First-principles data

When Cu3VSSe3 (R3m) is calculated with MN12-L, the me* is 1.97 m0.

When LaSe2 (Immm) (+2.25% biaxial strain in the (010) plane) is calculated with BLYP, the volume per atom is 33.1 Å3/atom.

When TaAgAl (I4mm) is calculated with r2SCAN+D3(BJ), the volume per atom is 16.3 Å3/atom.

When MnS2 (R-3m) (+3.6% biaxial strain in the (0001) plane) is calculated with PBEsol+DMFT, the max. long-lived d moment (PM state) is 3.245 Bohr magnetons and the instantaneous d-shell moment (maximum over sites) is 3.468 Bohr magnetons.

We ran MACE-MPA-0 (machine-learned potential) on MgBi2S6 (C2/m) and found that its wavenumber of the lowest-lying optical phonon at the Brillouin zone centre (negative if imaginary) is -79.34 cm^-1.

When TlIrTe2 (P-3m1) is calculated with GGA-PBEsol, the mean density of states in a window of roughly ±0.2 eV centred on EF is 0.279 states/eV per atom, the average band velocity magnitude at EF is 4.771 10⁵ m/s, the GH is 23.61 GPa, the VRH Young's modulus is 62.18 GPa, the C11 is 102.8 GPa and the C12 is 49.46 GPa.

When Sr2Au2PSb (Amm2) is calculated with HSE, the mean density of states in a window of roughly ±0.4 eV centred on EF is 0.103 states/eV per atom.

When CuPS3 (P4_2/mnm) is calculated with r²SCAN, the lattice parameter a is 5.318 angstrom, the length of lattice vector c is 14.91 angstrom, the calculated density is 3.005 g cm⁻³, the average nearest-neighbor distance is 2.094 angstrom, the shortest center-to-vertex distance in the Cu coordination polyhedron is 2.284 angstrom and the d_max from Cu to its first coordination shell is 2.284 angstrom. As measured, CuPS3 (P42/mnm) has a = 5.256, c = 15.066 Å (X-ray diffraction).

We ran GGA-PBEsol on Zr4RuCu (P4/mmm) and found that its formation enthalpy is -0.26 eV/atom.

We ran r²SCAN on Bi2SO6 (Ccce) (remark: without LO-TO splitting) and found that its top zone-centre optical mode is 1125 cm^-1.

When SrMnRuP2 (I-4m2) is calculated with PET-OMat-S (machine-learned potential) (remark: not the ground state), the wavenumber of the lowest-lying optical phonon at the Brillouin zone centre (negative if imaginary) is 99.80 cm^-1.

We ran r²SCAN on NaLiIn2Te4 (I-4) (remark: without LO-TO splitting) and found that its top zone-centre optical mode is 263 cm^-1.